compound & symmetry & case & method & remark & result & experiment \\
\hline
Cd$_{5}$Mg$_{3}$S$_{5}$Te$_{3}$ & P3m1 & - & DFT-r2SCAN & - & lowest optical phonon at the zone centre (negative if imaginary) 17.18 cm⁻¹; mean lattice thermal conductivity at 300 K 3.149 W/(m K); lattice thermal conductivity across the c axis at 300 K 4.102 W/(m K); lattice thermal conductivity along the c axis at 300 K 1.242 W/(m K); mean lattice thermal conductivity at 300 K with a single isotope of each element 3.226 W/(m K) & - \\
GeZr$_{3}$C$_{3}$Sn & Amm2 & fixed GeTa$_{3}$C$_{3}$Sn cell & DFT-PBEsol & without LO-TO splitting & highest zone-center phonon 671 cm⁻¹ & - \\
2H-SiGe & - & -2.4% isotropic strain within the (0001) plane & DFT-r2SCAN & - & strain normal to the (0001) plane 0.696 % & - \\
Ni$_{3}$Sn intermetallic & Pm$\bar{3}$m & fixed Ni$_{3}$Ga cell & DFT-r2SCAN & - & magnetic moment 0.00 μB per atom & - \\
BSe & R$\bar{3}$m & +0.8% isotropic strain within the (0001) plane & HSE06+D3(BJ) & - & volume 15.6 Å³ per atom & - \\
Hf2Au2InGa & P-4m2 & - & DFT-r2SCAN & - & highest zone-centre vibration of the computed cell 192.1 cm⁻¹; energy of mixing from HfAuIn and HfAuGa in the F-43m structure 12.65 meV/atom & - \\
lime (CaO) & - & uniaxial [110] strain of -0.8% & rev-vdW-DF2 & - & calculated band gap 3.64 eV & unstrained CaO (rocksalt, Fm-3m): band gap 6.9 eV \\
ScInN$_{2}$ (scandium indium nitride) & Pmmn & - & vdW-DF3-opt1 & - & calculated smallest direct gap 1.915 eV & - \\
LaHBrI & R3m & - & PET-MAD-S 1.6+D3(BJ) (machine-learned potential) & - & formation energy -1.84 eV per atom & - \\
Mo$_{2}$Al intermetallic & P$\bar{3}$m1 & - & DFT-PBEsol & without LO-TO splitting & highest zone-center phonon 308 cm⁻¹ & - \\
HfTa$_{2}$NbC$_{4}$ (hafnium tantalum niobium carbide) & Pmmm & - & DFT-PBEsol & - & formation energy -0.77 eV per atom & - \\
In$_{3}$GaSb$_{4}$ (indium gallium antimonide) & R$\bar{3}$m & - & HISS & - & calculated band gap 0.00 eV & - \\
YCo3B2 & P6/mmm & - & HSEsol & - & volume 10.3 Å³ per atom & volume 11.18 Å³/atom (diffraction) \\
HfMoGe & Pnma & +4.5% biaxial strain in the (100) plane & DFT-HSE06 & - & volume 17.9 Å³ per atom & - \\
NbRuMo$_{2}$ intermetallic & F$\bar{4}$3m & - & DFT-PBEsol & - & lowest optical phonon at the zone centre (negative if imaginary) 112.5 cm⁻¹ & - \\
SrRuIrAs$_{2}$ (strontium ruthenium iridium arsenide) & I$\bar{4}$m2 & fixed BaRuIrAs$_{2}$ cell & DFT-PBEsol & - & resistivity from phonons at 300 K (in the basal plane) 56.57 μΩ cm; resistivity from phonons at 300 K (along c) 80.92 μΩ cm; electron-phonon coupling constant λ 0.531; electrons' mean free path at 300 K 3.558 nm & - \\
CoCu$_{5}$Al$_{6}$ intermetallic & C2/m & - & DFT-PBEsol & - & volume 12.5 Å³ per atom & - \\
Ti$_{3}$Mn intermetallic & Immm & - & MACE-MPA-0 (machine-learned potential) & - & lowest optical phonon at the zone centre (negative if imaginary) 120.9 cm⁻¹ & - \\
NbRhCo$_{4}$ intermetallic & F$\bar{4}$3m & - & DFT (LDA) & doubtful: it includes the strain energy of another functional's geometry & formation energy -0.17 eV per atom & - \\
BeO & F-43m & - & DFT-r2SCAN & - & highest zone-centre vibration of the computed cell 934.7 cm⁻¹ & - \\
brownmillerite In$_{2}$Sr$_{2}$O$_{5}$ & Ima2 & under biaxial strain of +2.4% in the (100) plane, other dimensions fixed & DFT-HSE06 & - & calculated smallest direct gap 2.244 eV & - \\
Zr2MoAu & Fm-3m & +2% biaxial strain in the (001) plane & EAM (force field) & - & energy relative to the unstrained cell 1.290 meV/atom; mean in-plane stress, positive in tension 0.643 GPa & - \\
Ge$_{4}$S$_{3}$SeTe$_{4}$ & P3m1 & - & DFT-HSE06 & - & calculated band gap 0.00 eV & - \\
hexagonal-diamond Ge & - & - & optB88-vdW & - & volume 24.2 Å³ per atom & Ge (Fd-3m): volume 22.63 Å³/atom (diffraction) \\